With PBEsol, we obtain for orthorhombic HgCdSeTe (space group Pmm2) (lattice parameters set to HgZnSeTe values) (remark: without LO-TO splitting) a highest-frequency Γ mode without LO–TO splitting of 211 1/cm.

Calculations on orthorhombic HfTi5Si6 (space group Pmmm) with PET-MAD-S 1.6 (machine-learned potential) (remark: without LO-TO splitting) yield a highest-frequency Γ mode without LO–TO splitting of 389 1/cm.

With rev-vdW-DF2, we obtain for tetragonal In2AlSb3 (space group I-4m2) (remark: without LO-TO splitting) a highest-frequency Γ mode without LO–TO splitting of 295 1/cm.

With LDA, we obtain for zinc-blende GaSb (-1.5% uniaxial deformation along [111]) (remark: without LO-TO splitting) a highest-frequency Γ mode without LO–TO splitting of 233 1/cm. In the lab, GaSb (F-43m) shows a highest zone-centre phonon of 226 cm⁻¹ (by Raman scattering, on a bulk sample).

With PBEsol, we obtain for vacancy-ordered double perovskite Cs2TeI6 (shear strain of +3.6% between the [110] and [001] directions) (remark: without LO-TO splitting) a highest-frequency Γ mode without LO–TO splitting of 164 1/cm.

Calculations on orthorhombic RuB2 (+1% uniaxial deformation along [001]) with PBEsol (remark: without LO-TO splitting) yield a highest-frequency Γ mode without LO–TO splitting of 841 1/cm.

Calculations on trigonal MgSnN2 (space group P3m1) ((0001) in-plane biaxial strain of -1%) with MACE-MPA-0+D3(BJ) (machine-learned potential) (remark: without LO-TO splitting) yield a highest-frequency Γ mode without LO–TO splitting of 653 1/cm.

With PBEsol, we obtain for orthorhombic Na2TaNbO6 (space group Pmm2) (remark: without LO-TO splitting) a highest-frequency Γ mode without LO–TO splitting of 879 1/cm.

With MACE-MPA-0+D3(BJ) (machine-learned potential), we obtain for β-Si3N4 (space group P63/m) ((0001) in-plane biaxial strain of -2.4%) (remark: without LO-TO splitting) a highest-frequency Γ mode without LO–TO splitting of 1060 1/cm. In the lab, unstrained Si3N4 (beta, P63/m) shows a highest zone-centre phonon of 1045 cm⁻¹ (ceramic, 300 K, micro-Raman).

With PBEsol, we obtain for Hg2SSe (space group P3m1) (+2% uniaxial strain along [0001]) (remark: without LO-TO splitting) a highest-frequency Γ mode without LO–TO splitting of 240 1/cm.

Calculations on rhombohedral GeZnO2 (space group R-3m) with PBE (remark: without LO-TO splitting) yield a highest-frequency Γ mode without LO–TO splitting of 431 1/cm.

Calculations on trigonal TiMo3CN3 (space group P3m1) with PET-OMAD-S (machine-learned potential) (remark: without LO-TO splitting) yield a highest-frequency Γ mode without LO–TO splitting of 696 1/cm.

Calculations on orthorhombic MnWC2 (space group Amm2) with PET-OMat-S (machine-learned potential) (remark: without LO-TO splitting) yield a highest-frequency Γ mode without LO–TO splitting of 897 1/cm.

With PET-OMat-S (machine-learned potential), we obtain for tetragonal ZnTaNbO6 (space group P42nm) (remark: without LO-TO splitting) a highest-frequency Γ mode without LO–TO splitting of 838 1/cm.

Calculations on tetragonal FePt2Pd (space group P4/mmm) with r²SCAN (remark: not the ground state; without LO-TO splitting) yield a highest-frequency Γ mode without LO–TO splitting of 215 1/cm.

Calculations on AgCuAl (space group P3m1) (at 6 GPa) with r²SCAN (remark: without LO-TO splitting) yield a highest-frequency Γ mode without LO–TO splitting of 319 1/cm.

Calculations on rhombohedral Li2Pd3SN8 (space group R-3m) with MACE-MPA-0 (machine-learned potential) (remark: without LO-TO splitting) yield a highest-frequency Γ mode without LO–TO splitting of 521 1/cm.

Calculations on orthorhombic RuCoNi3Al5 (space group Amm2) with PET-OMat-S (machine-learned potential) (remark: without LO-TO splitting) yield a highest-frequency Γ mode without LO–TO splitting of 395 1/cm.

Calculations on rhombohedral RbLuSe2 (space group R-3m) (shear strain of +4.5% between the [11-20] and [1-100] directions) with revPBE+D3 (remark: without LO-TO splitting) yield a highest-frequency Γ mode without LO–TO splitting of 177 1/cm.

With PET-OMat-S (machine-learned potential), we obtain for AgAu4Sb (space group P-6m2) (remark: without LO-TO splitting) a highest-frequency Γ mode without LO–TO splitting of 133 1/cm.

Calculations on orthorhombic Si2CGe (space group Pmm2) with r²SCAN (remark: without LO-TO splitting) yield a highest-frequency Γ mode without LO–TO splitting of 610 1/cm.

Calculations on tetragonal ZrTaCN (space group P4/mmm) with PET-MAD-S 1.6 (machine-learned potential) (remark: without LO-TO splitting) yield a highest-frequency Γ mode without LO–TO splitting of 562 1/cm.

Calculations on tetragonal Pb3SnTi2O9 (space group P4/mmm) with SevenNet-l3i5 (machine-learned potential) (remark: without LO-TO splitting) yield a highest-frequency Γ mode without LO–TO splitting of 728 1/cm.

With PBEsol, we obtain for hexagonal W2MoN3 (space group P-6m2) ((0001) in-plane biaxial strain of +2%) (remark: without LO-TO splitting) a highest-frequency Γ mode without LO–TO splitting of 481 1/cm.